Calculated properties

Q: What does r²SCAN+rVV10 give for PbSiCSn (P3m1, trigonal)?
A: The density of states within about 0.4 eV of the Fermi energy is 0.327 states/eV per atom.

Task: estimate the PW91 result for NiMnCl4 (Cmmm, orthorhombic).
Answer: largest atomic spin magnetic moment 4.189 μB

Q: What does PET-OMat-S (machine-learned potential) give for CoRuNbTi (P4mm, tetragonal)?
A: The bulk modulus is 186 GPa.

Task: estimate the r²SCAN result for hexagonal GST (+2% [11-20] uniaxial strain, lateral dimensions fixed) (remark: doubtful: the gap is so narrow that the bands may be inverted).
Answer: conduction-band effective mass 0.10 m₀

Task: estimate the GGA-PBEsol result for KS3Cl (R3m).
Answer: volume 27.9 Å³ per atom

Q: What does PET-OMAD-S (machine-learned potential) give for zinc silicon nitride (ZnSiN2) (P3m1, trigonal) (under 3 GPa) (remark: without LO-TO splitting)?
A: The maximum zone-center phonon frequency (no LO-TO splitting) is 1013 cm⁻¹.

Task: estimate the r²SCAN result for quartz (silica) (P3_121, trigonal) ((0001)-plane biaxial strain: +2%).
Answer: calculated minimum direct band gap 6.428 eV
Experimentally, unstrained SiO2 (P42/mnm) has an optical gap of 8.75 eV (single crystal, 290 K, optical absorption threshold).

Task: estimate the LDA result for Ta (Im-3m).
Answer: volume 17.2 Å³ per atom
As measured, it has a volume of 18.06 Å³/atom (diffraction).